| formula | symmetry | expt. | method | volume [Å³/atom] |
|---|---|---|---|---|
| ordered PbZr0.4Ti0.6O3 | Pmm2, #25 | - | r2SCAN | 13.7 |
| Ag2HgSnTeSe3 | Cm | - | optB86b-vdW | 29.4 |
| Ge2InTe3 | Immm, #71 | - | r2SCAN+rVV10 | 27.4 |
| InO (indium monoxide) | I4/mmm, #139 | - | r2SCAN+rVV10 | 18.0 |
| Fe7Pt | Im-3m, #229 | - | r2SCAN | 12.4 |
| FO3TiY | C2/m, #12 | - | r2SCAN | 13.6 |
| Si(CN2)2 (silicon dicarbodiimide) | Pn-3m, #224 | - | r2SCAN+rVV10 | 20.9 |
| B4MnVW2 | Pmm2, #25 | - | r2SCAN | 9.6 |
| Au4RbZn4 | I4/m, #87 | - | r2SCAN | 21.1 |
| Bi2O4Zn | C2/m, #12 | - | r2SCAN+rVV10 | 14.7 |
| B4NiZr | Cmmm, #65 | - | r2SCAN | 8.9 |
| Ru3Ti5 | P4/mmm, #123 | - | r2SCAN | 14.9 |
| half-Heusler NiSbZn | - | - | PBEsol | 16.7 |
| C3Hf4Pd | R-3m, #166 | - | r2SCAN+rVV10 | 14.0 |
| Ti5Te4 | I4/m | volume 21.65 Å³/atom (diffraction) | PBEsol | 20.6 |
| CaO3Sn2 | Pnma, #62 | - | r2SCAN+rVV10 | 17.9 |
| BBaS3 | Pnnm, #58 | - | r2SCAN+rVV10 | 28.3 |
| ordered CdTe0.25Se0.75 | I-42m, #121 | - | r2SCAN+rVV10 | 29.9 |
| PPd5Zn2 | Pbam, #55 | - | r2SCAN | 14.3 |
| AsGeRh2 | Pmc2_1, #26 | - | r2SCAN+rVV10 | 15.2 |
| LiMn2O(PO4)2 | Pnma | - | r2SCAN+U | 11.4 |
| Cu2MoO5 | C2/m, #12 | - | r2SCANh | 13.3 |
| CuGa2Sc3 | P-3m1, #164 | - | r2SCAN | 18.1 |
| KLaNaNbO5 | P4/nmm, #129 | volume 15.55 Å³/atom (diffraction) | r2SCAN | 15.4 |
| Cl2GeLa2 | R-3m, #166 | - | r2SCAN+rVV10 | 30.6 |
| NiP2Ta | Pnma, #62 | - | r2SCAN | 13.6 |
| Cu3SiSr4 | P-6m2, #187 | - | r2SCAN+rVV10 | 30.9 |
| SnTe (tin(II) telluride) | R3m, #160 | SnTe (Fm-3m): volume 31.55 Å³/atom (diffraction) | r2SCAN+rVV10 | 31.9 |
| O7Sb3V | P-1, #2 | - | r2SCAN+rVV10 | 15.6 |
| PdSc4Zn3 | Im-3m, #229 | - | r2SCAN | 18.3 |
| La2Sb4Zn | P-4m2, #115 | - | r2SCAN | 28.9 |
| hexagonal BaZrSe3 | P63/mmc | - | r2SCAN+rVV10 | 28.4 |